[an estimate of Ce³⁺'s light (PBEsol ΔSCF and a learned potential's force constants, scaled to measurement)] monoclinic Li₈Ba₃Sr₃Si₄N₁₂ (P2, No. 3): predicted energy of the 5d–4f luminescence of Ce³⁺ = 2.00 eV
[an estimate of Ce³⁺'s light (r2SCAN+U ΔSCF and a learned potential's force constants, scaled to measurement)] CaSiN2 (Pca21): predicted energy of the 5d–4f luminescence of Ce³⁺ = 1.92 eV
[an estimate of Ce³⁺'s light (PBEsol ΔSCF and a learned potential's force constants, scaled to measurement)] triclinic LiBaAl₃N₄ (P1̄, No. 2): predicted energy of the 5d–4f luminescence of Ce³⁺ = 2.38 eV
[an estimate of Ce³⁺'s light (PBEsol ΔSCF and a learned potential's force constants, scaled to measurement)] orthorhombic YMgPO₂N₂ (Pnma, No. 62): predicted energy of the 5d–4f luminescence of Ce³⁺ = 2.68 eV
[an estimate of Ce³⁺'s light (r2SCAN+U ΔSCF and a learned potential's force constants, scaled to measurement)] tetragonal K₆Li₄Ba₅Mg₅H₃₀ (I4̄, No. 82) (remark: in a strongly distorted host): predicted energy of the 5d–4f luminescence of Ce³⁺ = 1.47 eV
[an estimate of Ce³⁺'s light (PBEsol ΔSCF and a learned potential's force constants, scaled to measurement)] cubic Y₃Sc₂Al₃O₁₂ (Ia3̄d, No. 230): predicted energy of the 5d–4f luminescence of Ce³⁺ = 2.52 eV
[an estimate of Ce³⁺'s light (PBEsol ΔSCF and a learned potential's force constants, scaled to measurement)] tetragonal LaOI (P4/nmm, No. 129): predicted energy of the 5d–4f luminescence of Ce³⁺ = 3.15 eV
[an estimate of Ce³⁺'s light (r2SCAN+U ΔSCF and a learned potential's force constants, scaled to measurement)] trigonal SrLuMgGa₂S₆F (P312, No. 149): predicted energy of the 5d–4f luminescence of Ce³⁺ = 2.30 eV